Q: What does r²SCAN+D3(BJ) give for t-Se (at a pressure of 2 GPa)?
A: The lattice constant a is 4.085 Å, the lattice constant c is 5.069 Å, the density is 5.370 g/cm³, the mean distance to the nearest neighbour is 2.398 Å, the shortest distance from Se to its first shell of neighbours is 2.398 Å and the longest distance from Se to its first shell of neighbours is 2.398 Å.
Experimentally, Se (P3121) at ambient pressure has a density of 4.82 g/cm³ (298 K). Experimentally, Se (trigonal A8, P3121) at ambient pressure has a = 4.364, c = 4.959 Å (298 K).

Q: What does DFT-PBEsol give for SnC3O8 (Cmmm, #65)?
A: The density is 4.276 g/cm³, the mean distance to the nearest neighbour is 1.566 Å, the lattice constant a is 6.393 Å, the lattice constant b is 6.751 Å, the lattice constant c is 5.088 Å and the mean distance from the C site to its 6 nearest neighbours is 1.793 Å.

Task: estimate the DFT-PBEsol result for Ca6As2Cl3Br3 (P4mm).
Answer: electron effective mass 0.40 electron masses

Task: estimate the DFT-PBE result for hexagonal FeTe (P6_3/mmc, #194).
Answer: density of states within about 0.2 eV of the Fermi level 0.822 states/eV per atom, mean Fermi velocity 3.518 10⁵ m/s, spin polarisation near the Fermi level -8.60 % and largest spin moment on one atom 1.556 μB
When FeTe (P4/nmm) is measured, the ordered moment is 2 μB (for Fe).

Q: What does DFT-PBEsol give for KLi3GeO4 (P-1, #2) (-0.5% isotropic strain within the (001) plane)?
A: The volume is 11.1 Å³ per atom.

Task: estimate the PBE0@PBE result for Pb4S3Se (Imm2, #44).
Answer: calculated band gap 2.00 eV

Q: What does DFT-r2SCAN give for BeAl2CSi (P3m1, #156) (at a pressure of 3 GPa)?
A: The density of states within about 0.2 eV of the Fermi level is 0.081 states/eV per atom.

Task: estimate the DFT-r2SCAN result for CsRb2Ni2F7 (I4/mmm, #139).
Answer: magnetic moment 0.00 μB per atom

Q: What does DFT-PBEsol give for YNbCu2Si4 (P4mm, #99)?
A: The formation energy is -0.48 eV per atom.

Q: What does DFT (LDA) give for GaBSb2 (P-6m2, #187) (remark: doubtful)?
A: The density of states within about 0.2 eV of the Fermi level is 0.138 states/eV per atom.

Q: What does DFT (LDA) give for Ta2MoHg (Fm-3m, #225) (at a pressure of 12 GPa)?
A: The calculated band gap is 0.00 eV.

Task: estimate the PET-OMat-S (machine-learned potential) result for calcite-type InBO3.
Answer: volume 10.9 Å³ per atom
In the lab, it shows a volume of 10.36 Å³/atom (296 K, diffraction).

Q: What does HSEsol give for SnHfSi2O8 (Cmmm)?
A: The calculated smallest direct gap is 4.273 eV.

Q: What does PET-OMat-S (machine-learned potential) give for Fe5Co6Pt2Ni (P4mm, #99) (+1.5% [110] uniaxial strain)?
A: The energy relative to the unstrained cell is 1.444 meV/atom and the uniaxial stress, positive in tension is 2.584 GPa.

Q: What does DFT (LDA) give for GeSi5N8 (Pm, #6) (-1.5% isotropic strain within the (100) plane)?
A: The hole mass (harmonic mean over directions) is 1.152 m_e, the energy relative to the unstrained cell is 7.424 meV/atom and the mean in-plane stress, positive in tension is -7.342 GPa.

Q: What does PET-OMAD-S (machine-learned potential) give for Hg2SSe (P-4m2) (remark: without LO-TO splitting)?
A: The highest zone-center phonon is 226 cm⁻¹.